First-principles data

Compound  Space group  Method  Volume [Å³/atom]  expt.
As  P21/c  r2SCAN+D3(BJ)  23.4  As (R-3m): volume = 21.53 Å³/atom (diffraction)
PbAlTi6  P-3m1, #164  DFT (PBEsol)  17.1  -
Zn4Ag  I4/m, #87  SevenNet-0 (machine-learned potential)  15.4  -
ordered Hf0.5Ti0.5Se2  Imma, #74  MACE-MPA-0 (machine-learned potential)  24.6  -
MoNb7  I4/mmm, #139  r2SCAN+D3(BJ)-ATM  17.5  -
MgCoAs  Pnma  DFT (PBEsol)  14.3  -
AgHg2GaSeS3  Cm  HSE06 hybrid DFT  24.7  -
BaSrCaTcO6  I-4  DFT (PBEsol)  13.8  -
In8N4P2SbAs  P1, #1  r2SCAN meta-GGA  21.6  -
Ga2SrS4  I422, #97  HSE06 hybrid DFT  23.7  -
CdNa2SiSe3S  Cm, #8  r2SCAN meta-GGA  23.2  -
KClF2  R-3m, #166  DFT-LDA  21.0  -
Co2YbSi2  Fmmm, #69  MACE-MPA-0 (machine-learned potential)  14.8  -
Tl5F3Br2  C2/m, #12  DFT (PBEsol)  27.9  -
ScMo2Al2In2  Imm2  HISS  18.0  -
Ga6Ni4Ca  P-6m2, #187  HSE06 hybrid DFT  14.8  -